DFT results

As measured, Pd (Fm-3m) has a volume of 14.75 Å³/atom (diffraction). Pd [Fm-3m] was studied in DFT-PBE, where its volume equals 15.3 Å³ per atom. ordered Ta0.5Nb0.5C [P-6m2] was studied in PET-MAD-S 1.6 (machine-learned potential), where its volume equals 13.1 Å³ per atom. AlGa2As3 [Imm2] was studied in GFN1-xTB (tight binding), where its volume equals 23.2 Å³ per atom. AlCoMnZr [F-43m] was studied in SevenNet-0 (machine-learned potential), where its volume equals 14.3 Å³ per atom. Within RPBE, ordered Ge0.75Si0.25 [P-3m1] (+1.6% strain applied along the [0001] axis) is found to have a volume of 23.9 Å³ per atom. Within DFT (r2SCAN), GaK2BO4 [F-43m] is found to have a volume of 13.4 Å³ per atom. ordered In0.5Ga0.5Se0.25Te0.75 [Fmm2] (biaxially strained by +1.2% in the (001) plane) was studied in DFT-PBEsol, where its volume equals 27.9 Å³ per atom. ordered Mg0.75Zn0.25O [Pm-3m] (+0.5% strain applied along the [110] axis) was studied in rigid-ion Morse (force field), where its volume equals 9.4 Å³ per atom. Within PET-OMAD-S (machine-learned potential), AlPtW6 [Pm-3] is found to have a volume of 15.3 Å³ per atom. Within EAM (force field), Ta2W [Fmmm] (-0.75% uniaxial strain along [100]) is found to have a volume of 17.1 Å³ per atom. Sc3InO6 [Pm] (at p = 8 GPa) was studied in DFT-PBE, where its volume equals 12.2 Å³ per atom. AgLaOTe [P3m1] was studied in SevenNet-l3i5+D3(BJ) (machine-learned potential), where its volume equals 25.4 Å³ per atom. Within vdW-DF-C09, AgCoSi2 [Pmn21] (at p = 3 GPa) is found to have a volume of 13.8 Å³ per atom. Within EAM (force field), CoAg [P63/mmc] is found to have a volume of 14.3 Å³ per atom. As measured, unstrained TiS (P63/mmc) has a volume of 15.18 Å³/atom (diffraction). NiAs-type TiS (+0.8% strain applied along the [0001] axis) was studied in PET-OMat-S (machine-learned potential), where its volume equals 14.8 Å³ per atom. Within PBE+D3(BJ), As2AlB3N6 [P3m1] (at 8 GPa) is found to have a volume of 9.6 Å³ per atom. TiLuSi2O7 [C2/c] was studied in DFT-PBEsol, where its volume equals 11.8 Å³ per atom. Within DFT-PBEsol, TaGe [F-43m] is found to have a volume of 24.1 Å³ per atom. Within PET-OMat-S+D3(BJ) (machine-learned potential), AlBNP [P-6m2] (biaxially strained by +0.75% in the (0001) plane) is found to have a volume of 14.5 Å³ per atom. MgCdZn2O4 [Amm2] was studied in PBE+D4, where its volume equals 13.8 Å³ per atom. When unstrained K3As (P63/mmc) is measured, the volume is 36.99 Å³/atom (diffraction). K3As [Fm-3m] (biaxially strained by +2% in the (110) plane) was studied in PET-OMat-S (machine-learned potential), where its volume equals 35.4 Å³ per atom. In experiments on unstrained CrSi2 (P6422), the volume is 12.02 Å³/atom (diffraction). C40 CrSi2 (-1.2% strain applied along the [0001] axis) was studied in DFT (r2SCAN), where its volume equals 11.5 Å³ per atom. NbAg3Se4 [P-42m] was studied in DFT-PBEsol, where its volume equals 24.7 Å³ per atom. YInSi2O7 [C2] was studied in rSCAN, where its volume equals 12.4 Å³ per atom. ordered Ta0.4Nb0.6As [C2/m] (at p = 9 GPa) was studied in DFT (r2SCAN), where its volume equals 17.6 Å³ per atom. Mn2Ti4Si2Ge3 [Ibam] was studied in DFT-PBE, where its volume equals 15.5 Å³ per atom. Experimentally, unstrained TiBaO3 (Amm2) has a volume of 12.87 Å³/atom (diffraction). orthorhombic TiBaO3 (+1.5% strain applied along the [010] axis) was studied in DFT-PBEsol, where its volume equals 13.0 Å³ per atom. Experiment gives unstrained V2Tl4O7 (P-3m1) a volume of 18.17 Å³/atom (293 K, diffraction). Within PET-MAD-S 1.6 (machine-learned potential), V2Tl4O7 [P-3m1] (-1% strain applied along the [1-100] axis) is found to have a volume of 18.3 Å³ per atom. Within MACE-MPA-0+D3(BJ) (machine-learned potential), O3-NaCrO2 [R-3m] (-2% uniaxial strain along [1-100]) (remark: not the ground state) is found to have a volume of 10.5 Å³ per atom. Rb2PtH6 [Fm-3m] was studied in DFT-PBEsol, where its volume equals 16.6 Å³ per atom. Within EAM (force field), CuPdCoFe [Pmmm] (biaxially strained by +1.5% in the (001) plane) (remark: doubtful: it relaxed to a cell whose proportions differ from the given one's by over 8%) is found to have a volume of 12.6 Å³ per atom. PtSn3S6Se2 [Cm] was studied in r2SCAN+D3(BJ), where its volume equals 22.7 Å³ per atom.